Simulation summary

SCAN+rVV10 run on gallium oxide (Pbcn) finished: volume = 9 Å³ per atom [measured: Ga2O3 (C2/m): volume = 10.44 Å³/atom (273 K, diffraction)]
MACE-MPA-0 (machine-learned potential) run on AgCd2GaTe4 (Pmn21) finished: volume = 34 Å³ per atom
r2SCAN+D3(BJ) run on strontium scandate (C2/m) finished: volume = 14 Å³ per atom
HISS run on Nb3Mn2Ag (P4/mmm) finished: volume = 15 Å³ per atom
HSE06+D3 run on copper(I) dicyanamide (Cmcm) finished: volume = 14 Å³ per atom
MS0 run on La3Cd2 (I4/mmm) finished: volume = 31 Å³ per atom
MACE-MPA-0+D3(BJ) (machine-learned potential) run on GeO2 (Cc) finished: volume = 16 Å³ per atom [measured: GeO2 (P42/mnm): volume = 9.26 Å³/atom (diffraction)]
PET-OMat-S (machine-learned potential) run on CaIrNiSi2 (I-4m2) finished: volume = 16 Å³ per atom
vdW-DF3-opt2 run on rock-salt InAs (Fm-3m), +2% biaxial strain in the (001) plane finished: volume = 24 Å³ per atom [measured: unstrained InAs (F-43m): volume = 27.79 Å³/atom (diffraction)]
rigid-ion Morse (force field) run on BaCu2O2 (I41/amd) (remark: doubtful: it relaxed to a cell whose proportions differ from the given one's by over 8%) finished: volume = 16 Å³ per atom [measured: volume = 16.48 Å³/atom (diffraction)]
r2SCAN run on Sr2InNbO6 (Fm-3m) finished: volume = 14 Å³ per atom [measured: Sr2InNbO6 (P21/c): volume = 13.35 Å³/atom (diffraction)]
LDA run on V2Ni (Fmmm), -1% biaxial strain in the (010) plane finished: volume = 11 Å³ per atom
r2SCAN-L run on thallium(I) selenide (P-3m1) finished: volume = 34 Å³ per atom
LDA run on In4SnGeS2 (I-4) finished: volume = 28 Å³ per atom
SevenNet-l3i5+D3(BJ) (machine-learned potential) run on Al5PAsSb3 (Imm2), at a pressure of 1 GPa finished: volume = 26 Å³ per atom
HSE06 run on Mg4Se3Te (Cm) finished: volume = 28 Å³ per atom
r2SCAN run on In4GaP3Sb2 (R3m), at 4 GPa finished: volume = 27 Å³ per atom
MS1 run on La2GaZn2Ge (P-6m2) finished: volume = 23 Å³ per atom
r2SCAN run on Mg4ZnSe5 (R3m) finished: volume = 26 Å³ per atom
HSE06 run on LaPtTe (P-6m2) finished: volume = 25 Å³ per atom
r2SCAN run on Li3PS4 (I-42m) finished: volume = 20 Å³ per atom
PET-OMAD-S (machine-learned potential) run on SrPdAg4 (P-6m2) finished: volume = 20 Å³ per atom
mBEEF run on ZnHg4S4Te (I-4) finished: volume = 26 Å³ per atom
PBEsol run on BaSrAu4Ag2Zn4 (C2/m), at a pressure of 1.5 GPa finished: volume = 20 Å³ per atom
r2SCAN run on BaSrI3Cl (R3m) finished: volume = 42 Å³ per atom
LDA run on SbTe2 (C2/m) finished: volume = 31 Å³ per atom
r2SCAN+rVV10 run on Sr2PbSnO6 (P21/c), at 12 GPa finished: volume = 13 Å³ per atom
r2SCAN+SOC run on PdCu3 (I4/mmm) finished: volume = 12 Å³ per atom [measured: PdCu3 (P4/mmm): volume = 12.50 Å³/atom (diffraction)]
HSE06 run on HfSc2Mn3Ge3 (Amm2) finished: volume = 18 Å³ per atom
PBEsol run on Y3IrAg2 (P-3m1) finished: volume = 22 Å³ per atom
PET-MAD-S 1.6+D3(BJ) (machine-learned potential) run on Ca2In2Se5 (P-3m1) finished: volume = 28 Å³ per atom
r2SCAN run on Sr2Fe2OS2Cl2 (I4/mmm), under uniaxial strain of -1% in the [001] direction finished: volume = 19 Å³ per atom